Simulation summary

At the PBEsol level, Si2GeN4 [P21/m] (+2.4% biaxial strain in the (100) plane) shows a directionally averaged hole effective mass (harmonic mean) of 1.105 m_e and an average in-plane normal stress (+ tensile, − compressive) of 9.830 GPa.
According to PET-OMAD-S (machine-learned potential), the Ba-Hg compound BaHg [Pm-3m] has a Hill-averaged shear modulus G_H of 14.06 GPa, a Hill-averaged Young's modulus of 35.88 GPa, a C11 of 41.98 GPa, a C12 of 18.97 GPa, a C44 of 16.08 GPa and a Voigt-Reuss-Hill Poisson ratio ν_VRH of 0.276.
Experimentally, unstrained GeO2 (C4 (rutile) type, P42/mnm) has a = 4.4, c = 2.87 Å. Experimentally, unstrained GeO2 (α, tetragonal, P42/mnm) has a density of 6.239 g/cm³ (293 K). According to PBEsol, tetragonal GeO2 (+1.2% biaxial strain in the (001) plane) has an a-axis length of 4.479 angstrom, a lattice parameter c of 2.866 angstrom, a ρ of 6.042 g/cm³, an average nearest-neighbor distance ⟨d_NN⟩ of 1.883 angstrom, a minimum first-shell distance around O of 1.883 angstrom and a longest O–X distance (X = first-shell neighbor) of 1.946 angstrom.
According to rVV10, TaVSn2S6TeSe [P3m1] (+1.6% biaxial strain in the (0001) plane) has an average volume per atom of 24 Å^3/atom.
At the PBE level, BaPbTiSnO6 [P4/nmm] shows an E_f of -2.2 eV per atom.
At the PW91 level, the Ir-Co-Ni-Al compound IrCoNiAl [F-43m] shows a calculated energy band gap of 0.0 eV.
According to PBEsol, the molybdenum iridium silicide MoIrSi [F-43m] has an electronic DOS in a window of about ±0.2 eV centered on the Fermi energy of 0.720 states/eV per atom and a Fermi-surface average of v_F of 3.886 10⁵ m/s.
When unstrained Ga2PAs (alloy, F-43m) is measured, the band gap is 2.0 eV (300 K). According to B3PW91, Ga2PAs [P3m1] (on the lattice of In2PAs) has a calculated energy band gap of 0.0 eV.
According to PET-OMat-S (machine-learned potential), the tungsten nitride W4N3 [I4/mmm] has a minimum optical phonon frequency ω_min at the Γ point (imaginary modes negative) of -231.2 cm-1.
At the PBEsol level, γ-TaNO shows an E_f of -2.0 eV per atom.
At the PET-OMAD-S (machine-learned potential) level, Fe2GeS2Se [Pc] (-0.8% uniaxial strain along [001]) shows an energy relative to the unstrained structure of 0.665 meV per atom and a uniaxial tensile stress (negative in compression) of -1.986 GPa.
At the PBE level, FePtCo [Imm2] shows a ρ of 13.12 g/cm³, an average nearest-neighbor distance ⟨d_NN⟩ of 2.591 angstrom, an a-axis length of 2.679 angstrom, a b of 3.609 angstrom, a lattice parameter c of 8.110 angstrom and a ⟨d⟩ from the Co site to its 12 NNs of 2.641 angstrom.
At the LDA level, the Be-Mn-Co compound Be2MnCo [Fm-3m] shows a calculated energy band gap of 0.0 eV.
At the MACE-MPA-0 (machine-learned potential) level, the gallium aluminum indium antimonide Ga4AlIn3Sb8 [R3m] shows a B_0 of 46 GPa.
According to PBE, HYO2 [Pmn21] has a minimum optical phonon frequency ω_min at the Γ point (imaginary modes negative) of 114.1 cm-1.
At the r2SCAN level, InGa3Al2As6 [P3m1] (+0.5% biaxial strain in the (11-20) plane) shows a directionally averaged hole effective mass (harmonic mean) of 0.212 m_e, an energy relative to the unstrained structure of 0.509 meV per atom and an average in-plane normal stress (+ tensile, − compressive) of 0.755 GPa.